Computed values

monoclinic VNbTa2Zr4Ge4 [No. 12]
functional: DFT-r2SCAN
density: 8.836 g/cm³
mean distance to the nearest neighbour: 2.730 Å
lattice constant a: 5.418 Å
lattice constant b: 14.87 Å
lattice constant c: 5.419 Å
β of the conventional cell: 91.05 °

CaRhO3 [Cmcm]
functional: DFT-r2SCAN
density: 5.689 g/cm³
mean distance to the nearest neighbour: 2.062 Å
lattice constant a: 3.114 Å
lattice constant b: 9.816 Å
lattice constant c: 7.295 Å
mean distance from Rh to its 6 nearest neighbours: 2.008 Å
observed: a = 3.101, b = 9.855, c = 7.264 Å (powder X-ray diffraction, on the paper's own axes)

monoclinic RbCsH2Br2Cl2 [No. 5]
functional: DFT-HSE06
density: 2.901 g/cm³
mean distance to the nearest neighbour: 2.073 Å
lattice constant a: 11.54 Å
lattice constant b: 7.702 Å
lattice constant c: 7.430 Å
β of the conventional cell: 128.6 °

triclinic ordered Ta0.25Nb0.75Ir2 [No. 1]
functional: DFT-r2SCAN
density: 17.97 g/cm³
mean distance to the nearest neighbour: 2.717 Å
lattice constant a: 4.815 Å
lattice constant b: 6.344 Å
lattice constant c: 6.797 Å
mean distance from Ta to its 12 nearest neighbours: 2.810 Å